| compound | symmetry | case | measured | method | computed minimum vertical band gap [eV] |
|---|---|---|---|---|---|
| Ba2ZrTiO6 | P4/mmm | +0.8% uniaxial strain along [110] | - | GGA-PBEsol | 1.953 |
| BaSrTi2O6 | No. 6 | P = 2 GPa | BaSrTi2O6 (alloy, Pm-3m): smallest direct gap 3.96 eV (film, optical transmittance) | PBE0 | 4.747 |
| WMoS2Se2 | No. 187 | +0.5% isotropic strain within the (0001) plane | WMoS2Se2 (alloy, P63/mmc): optical gap 1.74 eV (nanostructure, UV-Vis absorbance) | LDA | 1.090 |
| zinc-blende AlP | No. 216 | - | smallest direct gap 3.62 eV | B3PW91 | 4.453 |